| Formula | Symmetry | Case | Theory | Remark | Computed minimum direct energy gap [eV] | expt. |
|---|---|---|---|---|---|---|
| ordered SnS1.75Se0.25 | No. 160 | (0001)-plane biaxial strain: +3.6% | HSE06 hybrid DFT | - | 1.564 | - |
| GeSiN2O | Cc | +1.5% biaxial strain in the (001) plane | HSE06@PBE | - | 5.171 | - |
| SnCs2Br3I3 | No. 42 | - | HSE06@PBE | - | 1.074 | SnCs2Br3I3 (cubic, Fm-3m): band gap 1.43 eV |
| InB3N4 | No. 215 | - | PBE0 | - | 5.437 | - |
| ordered Hf0.5Ti0.5S2 | No. 164 | +1.2% uniaxial deformation along [0001] | LDA (VWN) | doubtful: the gap is so narrow that the bands may be crossed or inverted | 0.337 | - |
| Bi4O3S3 | No. 10 | same cell size and shape as Y4O3S3 | HSE06 hybrid DFT | doubtful: a control may not isolate what it is meant to, or may not be quite as described | 1.130 | - |
| cuprite (copper(I) oxide) | - | 6 GPa | HSE06 hybrid DFT | - | 2.184 | Cu2O (cuprite, Pn-3m) at ambient pressure: band gap 2.17 eV (single crystal, 1.2 K, optical absorption) |
| NbNa2SbO6 | No. 148 | - | DFT (PBE) | - | 2.609 | - |